Computed values

Calculations on WTeS (space group Cm) with HSE06@PBE yield a calculated bandgap energy of 1.34 eV.
Calculations on Sr5Sb2PO12 (space group P-1, #2) with TPSS (remark: doubtful: it includes the strain energy of another functional's geometry) yield an E_f of -2.23 eV atom⁻¹.
With GGA-PBEsol, we obtain for the I_{Te} defect in lutetium monotelluride (LuTe) (space group P63/mmc, #194) (25% I-doped) a unit-cell edge length a of 3.884 Å, a c-axis lattice parameter of 8.059 Å, an average bond length at the dopant site (6 nearest neighbors) of 3.109 Å and a ΔV/V (per-atom volumes) of -0.519 %.
With GGA-PBEsol, we obtain for Ba4SiGe3O12 (space group P1, #1) a volume of 16.6 Å3/atom.
With GGA-PBE, we obtain for the V_{Si} (q = 0) defect (site 2 of 3) in Ge5Si3 (space group P3m1, #156) (32-atom simulation cell, Si-rich chemical potentials) a formation enthalpy of 2.07 eV.
With GGA-PBEsol, we obtain for the P_{O} defect (next to 3 Ga) in In2GaAlO6 (space group P-6m2, #187) (4.17% P-doped) (remark: doubtful) a calculated widest band gap in the vicinity of the Fermi level of 0.246 eV.
With GGA-PBEsol, we obtain for the Ge_{Al} defect in zinc-blende aluminum phosphide (substitution level 1/16) (remark: doubtful) a total spin moment per cell of 0.203 Bohr magnetons and a maximum spin magnetic moment on a single atom of 0.017 Bohr magnetons.
With LAK, we obtain for a SnPbS2(110) slab (space group P4/mmm, #123) (8.8 Å slab) an ionisation energy of 3.64 eV.
Calculations on SnSi4Ge4C (space group Cm) with PET-OMAD-S (machine-learned potential) yield an E_f of 0.17 eV atom⁻¹.
Calculations on copper antimony disulfide (CuSbS2) (space group Pnma, #62) with GGA-PBEsol yield a volume of 20.0 Å3/atom. In the lab, it shows a volume of 20.70 Å³/atom (diffraction).
Calculations on the Sn_{Al} defect in C15 yttrium dialuminide (substitution level 1/16) with DFT-LDA yield a density of states within about 0.4 eV of the Fermi energy of 0.469 states/eV per atom.
Calculations on the V_{Pt} (q = 0) defect (site 3 of 4) in PtSSe (space group P3m1, #156) (36 atoms per supercell) with rev-vdW-DF2 yield a density of states within about 0.4 eV of the Fermi energy of 0.303 states/eV per atom.
Calculations on the (100) surface of Zr3Ga2 (space group P4/mbm) (3.6 Å film) with DFT-LDA yield an E_vac − E_F of 4.05 eV.
With r2SCAN meta-GGA, we obtain for a CrNb2CN2(010) slab (space group Imm2, #44) (4.3 Å slab) a surface formation energy of 1.32 J/m^2.
Calculations on a B33 ZrNi(001) slab (space group Cmcm, #63) (4.1 Å slab) with MACE-MPA-0 (machine-learned potential) yield a surface formation energy of 1.77 J/m^2.
With rVV10, we obtain for vanadium incorporated on the Ta sublattice in TaW2MoN4 (space group P-3m1, #164) (substitution level 1/4) (remark: doubtful: it includes the strain energy of another functional's geometry) a substitution energy E_sub of -0.39 eV.